Calculated properties

formula; symmetry; system; method; remark; result; observed
caesium; Im-3m, #229; -; HSE06+D3; -; a-axis length 6.038 Å; a = 6.141 Å (bcc, 293 K)
scheelite lithium gadolinium tetrafluoride; -; -; HSEsol; -; static dielectric constant 8; -
skutterudite CeRu4P12; -; -; MS2; -; volume 15 Å3/atom; -
spinel tritin tetranitride; Fd-3m, #227; -; optB88-vdW; -; calculated band gap 0.2 eV; band gap = 1.55 eV (γ, spinel)
LiSn2As2; R-3m; -; vdW-DF-cx; -; "longitudinal sound speed 3.52 km s⁻¹; shear-wave speed 1.98 km s⁻¹; Debye temp. 227 K"; -
strontium bismuth niobium oxide; Cmc21, #36; -; MS2; without LO-TO splitting; ω_max(Γ) 879 cm⁻¹; -
rutile manganous fluoride; P42/mnm, #136; -; SCAN; without LO-TO splitting; ω_max(Γ) 478 cm⁻¹; "highest zone-centre phonon = 476 cm⁻¹ (rutile, single crystal, 298 K, B2g, highest Raman-active mode; infrared modes not listed, Raman scattering)"
chalcopyrite cadmium germanium diarsenide; I-42d, #122; -; PBE0; -; "a-axis length 5.978 Å; lattice parameter c 11.306 Å"; a = 5.943, c = 11.217 Å (tetragonal)
forsterite (dimagnesium silicate); Pnma, #62; -; revPBE; -; "a-axis length 10.430 Å; cell length b 6.101 Å; lattice parameter c 4.831 Å"; a = 10.187, b = 5.977, c = 4.75 Å (298 K, diffraction, on the paper's own axes)
YCd4O(BO3)3; Cm, #8; on the r2SCAN structure; r²SCAN0; -; calculated minimum direct band gap 5.00 eV; -
rutile tin(IV) oxide; P42/mnm, #136; -; optB86b-vdW; -; "a-axis length 4.787 Å; lattice parameter c 3.229 Å"; a = 4.738, c = 3.187 Å (tetragonal)
Sc5Ga3; P63/mcm, #193; -; BLYP; -; volume 22 Å3/atom; -
wurtzite InN; P63mc; -; SCAN; -; "elastic stiffness constant C33 230 GPa; elastic stiffness constant C44 51.0 GPa; elastic stiffness constant C66 57.5 GPa"; InN (P63mc): C33 = 265 GPa (film, grazing-incidence inelastic x-ray scattering), C44 = 55 GPa (film, grazing-incidence inelastic x-ray scattering), C66 = 58 GPa (film, grazing-incidence inelastic x-ray scattering)
Cs2HgSn3S8; P212121, #19; -; RPBE; it relaxed far from the starting structure; calculated minimum direct band gap 1.94 eV; band gap = 2.72 eV (orthorhombic)
cadmium(II) telluride; -; on the r2SCAN+rVV10 structure; CAM-B3LYP; -; calculated minimum direct band gap 3.84 eV; band gap = 1.5 eV (sphalerite, at Γ)
CdI2-type vanadous chloride; P-3m1, #164; -; r2SCAN; -; energy of cohesion 4.14 eV/atom; cohesive energy = 3.98 eV per atom (heats of formation)